Simulation summary

According to MACE-MPA-0 (machine-learned potential), LaYAl2O6 (space group P4/mmm) has a volume of 10.7 Å³ per atom.
At the DD-r²SCANH+SOC level, Lu3Ga2Al2N7 (space group R3m) shows a calculated band gap of 1.66 eV.
At the r2SCAN meta-GGA level, Pt5NiZn4 (space group P4/mmm) shows a volume of 14.0 Å³ per atom.
According to DFT-LDA, YGaBr6 (space group Fm-3m) has a Poisson's ratio (Hill average) of 0.299, a longitudinal speed of sound in a polycrystal of 4.072 km/s, a transverse speed of sound in a polycrystal of 2.179 km/s and an elastic Debye temperature of 220.6 K.
According to DFT-LDA, ordered Sn0.5Ge0.5S (space group R-3m) has a lowest optical phonon at the zone centre (negative if imaginary) of -32.68 cm⁻¹.
According to r²SCAN+D3(BJ), V2MoSe6 (space group P1) (P1-ordered) has a calculated band gap of 0.00 eV.
At the r²SCAN+D3(BJ) level, AgGaP2Se6 (space group P-31c) ((0001) in-plane biaxial strain of +0.5%) shows a mean electron mass of 0.22 electron masses.
According to r2SCAN meta-GGA, TiGeO4 (space group I-4m2) has a volume of 11.0 Å³ per atom.
At the OFR2 level, Rh4Ni3PtGe4 (space group P-43m) (at 9 GPa) shows a calculated band gap of 0.00 eV.
According to HSE06 hybrid DFT, ThZrTiO6 (space group Cm) (uniaxial strain ε = -1.6% along [100]) has a calculated smallest direct gap of 5.112 eV, an energy relative to the unstrained cell of 1.765 meV/atom and a uniaxial stress, positive in tension of -2.552 GPa.
According to HSE06 hybrid DFT, MoPt3 (space group Pm-3m) (+0.75% biaxial strain in the (001) plane) has a net moment of 0.56 μB per atom.
At the r2SCAN meta-GGA level, Fe5Pt4Ni (space group P4/mmm) (uniaxial strain ε = -1.5% along [001]) shows a volume of 13.4 Å³ per atom.
At the MS-PBEl level, Ca2TaTiO6 (space group R3) shows a density of states within about 0.2 eV of the Fermi level of 0.249 states/eV per atom.
According to r²SCAN0, Rb2SiH6 (space group Fm-3m) (-2% biaxial strain in the (111) plane) has a volume of 14.3 Å³ per atom.
According to PBEsol+SOC, CoAl2SO8 (space group Cmmm) (-1.6% biaxial strain in the (001) plane) has a net moment of 0.08 μB per atom.
According to PET-OMAD-S+D3(BJ) (machine-learned potential), InVO4 (indium orthovanadate) (space group I41/a) has a volume of 10.7 Å³ per atom. When InVO4 (Cmcm) is measured, the volume is 13.53 Å³/atom (diffraction).
At the HSE06 hybrid DFT level, InGa6As7 (space group R3m) (-2.4% biaxial strain in the (0001) plane) shows a lattice constant a of 3.957 Å, a lattice constant c of 70.42 Å, a density of 5.517 g/cm³, a mean distance to the nearest neighbour of 2.442 Å, a shortest distance from As to its first shell of neighbours of 2.433 Å and a longest distance from As to its first shell of neighbours of 2.625 Å.
According to GGA-PBEsol, Ba3Sc2HfO9 (space group P-3m1) ((0001) in-plane biaxial strain of +0.5%) has a volume of 14.4 Å³ per atom.
According to HSE06@PBE, In6WO12 (space group R-3) (uniaxial strain ε = +3.6% along [0001]) has a calculated band gap of 3.39 eV.
At the SevenNet-l3i5+D3(BJ) (machine-learned potential) level, LaYO3 (lanthanum yttriate) (space group R-3) (ordering with R-3 symmetry, 56% of pairs unlike) (remark: doubtful: a label or description may not fit the structure that was computed) shows an energy relative to the R-3 order with 61% unlike pairs of -3.571 meV/atom.
At the HSE06+D3 level, YAlCl6 (space group C2) ((001) in-plane biaxial strain of -1%) (remark: doubtful) shows a mean electron mass of 1.19 electron masses.
At the r2SCAN meta-GGA level, SrRuO3 (monostrontium ruthenate) (space group Imma) ((010) in-plane biaxial strain of -2%) shows a net moment of 0.40 μB per atom. Experiment gives unstrained SrRuO3 (Pnma) a saturation moment per atom of 0.32 μB.
At the GGA-PBEsol level, cubic CaSiO3 perovskite (space group Pm-3m) (-2.25% biaxial strain in the (001) plane, other dimensions held) shows a calculated smallest direct gap of 5.792 eV.
At the Tersoff (force field) level, ordered Si0.375Ge0.625 (space group R3m) ((0001) in-plane biaxial strain of -1.5%) shows a volume of 21.1 Å³ per atom.
According to r2SCAN meta-GGA, Ba2RuZnO6 (space group Fm-3m) (remark: not the ground state) has a longitudinal speed of sound in a polycrystal of 5.727 km/s, a transverse speed of sound in a polycrystal of 3.009 km/s and an elastic Debye temperature of 424.7 K.
At the rev-vdW-DF2 level, Ga3B5N6As2 (space group Pmm2) (in the unit cell of Al3B5N6As2) shows a density of states within about 0.4 eV of the Fermi level of 0.214 states/eV per atom.
According to HSE06 hybrid DFT, CaCdPH (space group P63mc) (-2% biaxial strain in the (0001) plane) has a volume of 18.8 Å³ per atom.
At the EAM (force field) level, TiCoNi2 (space group P4/mmm) (+1% biaxial strain in the (001) plane) shows a volume of 12.4 Å³ per atom.
According to HSE06 hybrid DFT, monoclinic purple tungsten oxide ((001) in-plane biaxial strain of +0.75%) (remark: doubtful: the cell isn't fully relaxed) has a volume of 13.2 Å³ per atom. In experiments on unstrained W18O49 (P2/m), the volume is 13.13 Å³/atom (diffraction).
According to PET-OMat-S (machine-learned potential), InGa2B3As6 (space group P3m1) has an elastic constant C44 of 34.31 GPa, a Poisson's ratio (Hill average) of 0.273, a Vickers hardness (empirical estimate) of 6.173 GPa, a longitudinal speed of sound in a polycrystal of 4.980 km/s, a transverse speed of sound in a polycrystal of 2.781 km/s and an elastic Debye temperature of 343.8 K.
According to GGA-PBEsol, CoNi3Cu2 (space group P3m1) (uniaxial strain ε = -1.2% along [11-20]) has a net moment of 0.53 μB per atom.
At the GGA-PBEsol level, NiInSn (space group R3m) shows a volume of 19.6 Å³ per atom.